First-principles data

r2SCAN+SOC gives a neutral B monovacancy (VB) in Zr2BTe (No. 194) (32-atom cell) a density of states within about 0.4 eV of the Fermi level of 0.410 states/eV per atom. sX-LDA predicts that a two-dimensional structure of SnZnSeTe (No. 186) (2 layers) (remark: doubtful) has an ionization energy of 6.44 eV. HSE06+D3(BJ) gives a neutral S-on-Mo antisite defect (SMo) (next to 3 S and 3 Se) in WMo2S3Se3 (No. 156) (36-atom cell) (remark: doubtful) a calculated widest gap near the Fermi level of 0.324 eV and a net spin moment of the cell of 2 μB. DFT-r2SCAN predicts that Li substituting for Cu in Ni2CuBi4 (P21/m) (1 in 4) (remark: doubtful: the cells may differ in a second way, such as a distortion that only some of them made, so their differences needn't come from the stated change) has a density of states within about 0.4 eV of the Fermi level of 0.369 states/eV per atom. TM predicts that a neutral N monovacancy (VN) (site 2 of 3) in HfTi5C3N3 (No. 99) (48-atom cell, from the pure elements) (remark: doubtful: it includes the strain energy of another functional's geometry) has a defect formation energy of 2.86 eV. DFT-PBEsol predicts that Zn replacing Ag (ZnAg) in Au6AgSn5 (No. 6) (1 in 4) has a substitution energy of -0.44 eV. DFT-PBEsol predicts that the (110) surface of AgAs2 (P21/c) (11.9 Å film) has a surface energy of 0.64 J/m2. DFT (LDA) predicts that Sc4Co6InGa (No. 164) (remark: doubtful: it includes the strain energy of another functional's geometry) has an energy of mixing from Sc2Co3Ga and Sc2Co3In in the P63/mmc structure of 4.542 meV/atom. PET-OMAD-S (machine-learned potential) gives the (110) surface of HfIrCuAl (F-43m) (4.4 Å film) a surface energy of 1.65 J/m2. DFT-PBEsol gives Fe2NiW (No. 123) a volume of 11.4 Å³/atom. DFT-PBEsol gives a neutral Au-on-In antisite defect (AuIn) in Ca3AuIn3Ge2 (No. 157) (27-atom cell) a density of states within about 0.4 eV of the Fermi level of 0.270 states/eV per atom. DFT (LDA) gives ordered ZnTe0.25Se0.75 (No. 166) a mean electron mass of 0.18 m_e. SG4 predicts that Au substituting for Cd (site 2 of 2) in AcCd2BiO6 (R3) (1 in 6) has a calculated widest gap near the Fermi level of 1.216 eV and a calculated gap between filled and empty levels of 0.000 eV. DFT-PBEsol gives Se replacing N (SeN) in Ba3NF3 (No. 11) (1 in 4) (remark: doubtful: the moment doesn't fit the electron count, so bands are partly filled on this k-mesh) a net spin moment of the cell of 0.704 μB and a largest spin moment on one atom of 0.014 μB. DFT-r2SCAN gives Rh substituting for Si (4-fold site) in gamma-Si3N4 (Fd-3m) (16.7% Rh) a lattice constant a of 7.902 Å, a mean distance from the doped site to its 4 nearest neighbours of 1.930 Å and a change in volume per atom of 6.808 %. WC gives boron substituting for zinc in Zn3Ga2Se6 (R3) (1-in-9 replacement) a calculated widest gap near the Fermi level of 1.096 eV and a calculated gap between filled and empty levels of 0.000 eV. DFT-r2SCAN predicts that a neutral Cu monovacancy (VCu) in PtCuAl6 (No. 47) (32-atom cell) has a density of states within about 0.4 eV of the Fermi level of 0.364 states/eV per atom. MS-B86bl predicts that Ni replacing Cu (NiCu) (next to 8 Cu and 4 Ta) in Ta2Cu3 (No. 139) (1 in 15) has a density of states within about 0.4 eV of the Fermi level of 0.774 states/eV per atom. DFT-PBEsol gives Mn replacing Cd (MnCd) (site 5 of 5) in ordered CdSe0.375Te0.625 (No. 8) (1 in 16) a net spin moment of the cell of 5 μB and a largest spin moment on one atom of 4.178 μB. DFT-PBEsol gives a neutral Sn monovacancy (VSn) (10-fold site) in BaSn4Sb2 (No. 166) (28-atom cell) a mean outward shift of the defect site's first shell of neighbours of 0.039 Å and a largest shift of a host atom of 0.200 Å. DFT-HSE06 predicts that a neutral Se monovacancy (VSe) (site 2 of 3) in a sheet of HfSnSSe3 (24-atom cell) has an ionization energy of 6.28 eV. DFT-PBEsol predicts that Sr2AgGe2 (C2/m) has an elastic Debye temperature of 255.9 K. PET-OMat-S (machine-learned potential) gives Fe13CoIr2 (No. 123) an elastic constant C44 of 112.0 GPa, a highest zone-centre vibration of the computed cell of 302.0 cm⁻¹, an energy of mixing from Fe13Ir3 and Fe13Co3 in the P4/mmm structure of -2.124 meV/atom, a Poisson's ratio (Hill average) of 0.263, a longitudinal speed of sound in a polycrystal of 5.180 km/s and a transverse speed of sound in a polycrystal of 2.939 km/s. DFT-PBEsol gives LiCu2GaS4 (No. 42) a density of states within about 0.4 eV of the Fermi level of 0.666 states/eV per atom. SevenNet-0 (machine-learned potential) gives ThZr2O6 (No. 12) a shear modulus (Hill average) of 51.02 GPa, a Young's modulus (Hill average) of 134.7 GPa, a highest zone-centre vibration of the computed cell of 686.1 cm⁻¹, a Poisson's ratio (Hill average) of 0.320, a longitudinal speed of sound in a polycrystal of 5.556 km/s and a transverse speed of sound in a polycrystal of 2.857 km/s. r2SCAN+D3(BJ) predicts that Hf2ZrNbN4(11-20) (No. 166) (7.9 Å film) has a calculated band gap of 0.00 eV. BLYP predicts that In replacing Ti (InTi) in Ti3Pt (No. 223) (1 in 24) (remark: doubtful: it includes the strain energy of another functional's geometry) has a substitution energy of 0.82 eV. DFT-PBEsol gives Ge substituting for Si in TiTa2Si2 (P4/mbm) (1 in 12) a substitution energy of 0.63 eV. DFT-PBEsol gives the (010) surface of Sr3Pd2Sn3 (C2/m) (7.0 Å film) a density of states within about 0.2 eV of the Fermi level of 0.638 states/eV per atom. MN12-SX predicts that CaTaNO2 (No. 26) has a calculated band gap of 2.72 eV. As measured, CaTaNO2 (orthorhombic perovskite, Pnma) has a band gap of 2.4 eV (powder, diffuse reflectance). HSEsol gives Cu2GeSe3(100) (No. 36) (11.7 Å film) an ionization energy of 5.43 eV. SOGGA predicts that F replacing O (FO) (site 3 of 3) in La2CrO6 (No. 15) (1 in 24) has a net spin moment of the cell of 0.999 μB and a largest spin moment on one atom of 0.700 μB.